{"compound": "Zn2CdMgO4", "space_group": "P3m1", "system": "+1% uniaxial strain along [11-20]", "method": "HSE06@PBE", "computed band gap [eV]": 1.92}
{"compound": "Mo4Se7Te", "space_group": "Pm", "method": "r2SCAN+rVV10", "remark": "doubtful: it includes the strain energy of another functional's geometry", "ΔHf [eV atom⁻¹]": -0.68}
{"compound": "PbSi2N4", "space_group": "Imma", "method": "LDA", "remark": "doubtful: the gap is so narrow that the bands may be crossed or inverted", "computed band gap [eV]": 0.08}
{"compound": "VNa3P2O8", "space_group": "C2/c", "method": "PBE+U", "a-axis length [angstrom]": 9.285, "lattice constant b [angstrom]": 5.072, "c lattice constant [angstrom]": 14.09, "cell angle beta (conventional cell) [°]": 91.80, "experiment": "a = 9.091, b = 5.035, c = 13.862 Å (powder, joint X-ray and neutron Rietveld refinement, on the paper's own axes)"}
{"compound": "AlBiLaScO6", "space_group": "R3", "method": "SevenNet-l3i5 (machine-learned potential)", "average volume per atom [Å^3/atom]": 13.6}
{"compound": "Co2CrFe3O8", "space_group": "R-3m", "system": "+0.75% biaxial strain in the (0001) plane", "method": "PBE", "ε⊥ (normal to the (0001) plane) [%]": -0.607}
{"compound": "Mn2CaBaO6", "space_group": "P4/mmm", "method": "CHGNet 0.3.0 (machine-learned potential)", "remark": "not the ground state", "K0 [GPa]": 106}
{"compound": "Si3C5", "system": "2D form, -1.6% biaxial strain in its plane", "method": "LDA", "remark": "doubtful", "E_vac − E_VBM [eV]": 5.03}
{"compound": "WTeS6", "space_group": "P4/mmm", "method": "r2SCAN", "computed band gap [eV]": 0.00}
{"compound": "CrNbS4", "space_group": "Cmmm", "system": "spins alternating (010) planes", "method": "r2SCAN", "mean density of states in a window of roughly ±0.4 eV centred on EF [states/eV per atom]": 0.337, "maximum spin magnetic moment on a single atom [Bohr magnetons]": 2.612}
{"compound": "BiSb", "space_group": "F-43m", "method": "AM05", "ΔHf [eV atom⁻¹]": 0.28}
{"compound": "Al4AsPSb2", "space_group": "Pm", "system": "at 4.5 GPa", "method": "PBE+D3(BJ)", "computed band gap [eV]": 0.52}
{"compound": "CoFeLa4O8", "space_group": "Cmmm", "method": "PBE+U", "average volume per atom [Å^3/atom]": 13.9}
{"compound": "TiTaW2Mo4", "space_group": "R-3m", "method": "EAM (force field)", "Hill shear modulus [GPa]": 108.5, "modulus of elasticity (Hill average) [GPa]": 284.1, "elastic constant C11 [GPa]": 395.2, "elastic constant C12 [GPa]": 175.8, "elastic constant C13 [GPa]": 170.1, "elastic constant C33 [GPa]": 400.7}
{"compound": "tetragonal HfO2", "system": "-0.8% uniaxial strain along [100]", "method": "PBEsol", "εs": 99.1, "experiment": "unstrained HfO2 (phase not stated): static permittivity = 21 (approximate value)"}
{"compound": "PdPtNi2", "space_group": "R-3m", "method": "WC", "mean density of states in a window of roughly ±0.2 eV centred on EF [states/eV per atom]": 1.567, "mean Fermi velocity ⟨vF⟩ [10⁵ m/s]": 2.847, "spin polarization around the Fermi energy [%]": -72.51, "maximum spin magnetic moment on a single atom [Bohr magnetons]": 0.817}
{"compound": "Sn2Au2Ag3Pd", "space_group": "Pm", "method": "PET-OMat-S (machine-learned potential)", "ΔHf [eV atom⁻¹]": -0.14}
{"compound": "NaLiCl2", "space_group": "P4/mmm", "method": "PET-MAD-S 1.6 (machine-learned potential)", "Hill shear modulus [GPa]": 19.04, "modulus of elasticity (Hill average) [GPa]": 47.47, "elastic constant C11 [GPa]": 55.17, "elastic constant C12 [GPa]": 22.39, "elastic constant C13 [GPa]": 15.65, "elastic constant C33 [GPa]": 62.98}
{"compound": "4H-Ag", "method": "PET-OMat-S (machine-learned potential)", "lowest Γ-point phonon frequency excluding acoustic modes (imaginary reported as negative) [cm⁻¹]": 47.92}
{"compound": "BiCuSCl2", "space_group": "Cmcm", "method": "MACE-MPA-0+D3(BJ) (machine-learned potential)", "ΔHf [eV atom⁻¹]": -0.76}
{"compound": "Pb7S2Se5", "space_group": "R-3m", "method": "PBEsol", "average volume per atom [Å^3/atom]": 28.2}
{"compound": "SnHfN2F2", "space_group": "P-4m2", "method": "GW (G0W0@PBEsol)", "computed direct gap Eg,dir [eV]": 2.792}
{"compound": "hcp Pd", "space_group": "P63/mmc", "system": "+2% biaxial strain in the (10-10) plane", "method": "rev-vdW-DF2", "average volume per atom [Å^3/atom]": 15.5, "experiment": "unstrained Pd (Fm-3m): volume = 14.71 Å³/atom (diffraction)"}
{"compound": "AlBiLa2O6", "space_group": "P-6m2", "method": "PBE", "ΔHf [eV atom⁻¹]": -2.70}
{"compound": "cubic ReO3", "system": "+2% uniaxial strain along [001]", "method": "LDA", "average volume per atom [Å^3/atom]": 12.9, "experiment": "unstrained ReO3 (Pm-3m): volume = 13.02 Å³/atom (diffraction)"}
{"compound": "AlGaP2", "space_group": "P-4m2", "system": "-0.75% uniaxial strain along [100]", "method": "rSCAN", "average volume per atom [Å^3/atom]": 20.3}
{"compound": "Fe2PCl", "system": "sheet, +1% uniaxial strain along a shortest lattice vector, other dimensions held", "method": "PBE", "remark": "doubtful: the cells may differ in a second way, such as a distortion that only some of them made, so their differences needn't come from the stated change", "workfunction [eV]": 5.49}
{"compound": "Sc2InGa2N5", "space_group": "R-3m", "method": "LAK", "me* [mₑ]": 0.42}
{"compound": "HfNbO4", "space_group": "I-4m2", "method": "r2SCAN", "computed band gap [eV]": 0.00}
{"compound": "Zr2PbBaO6", "space_group": "P4/mmm", "system": "+0.5% biaxial strain in the (001) plane", "method": "PBE", "average volume per atom [Å^3/atom]": 15.0}
{"compound": "BiLi2SbO6", "space_group": "R3", "method": "PBEsol", "mass per unit volume [g/cm³]": 6.143, "avg. NN distance rNN [angstrom]": 2.034, "a-axis length [angstrom]": 5.351, "c lattice constant [angstrom]": 14.41, "average distance from the Sb site to its 6 nearest neighbors [angstrom]": 2.014}
{"compound": "CuPbF6", "space_group": "P-1", "system": "+0.75% shear strain between [001] and [100]", "method": "PBEsol", "maximum spin magnetic moment on a single atom [Bohr magnetons]": 0.765, "E_strain [meV/atom]": 0.095, "stress in shear [GPa]": 0.253}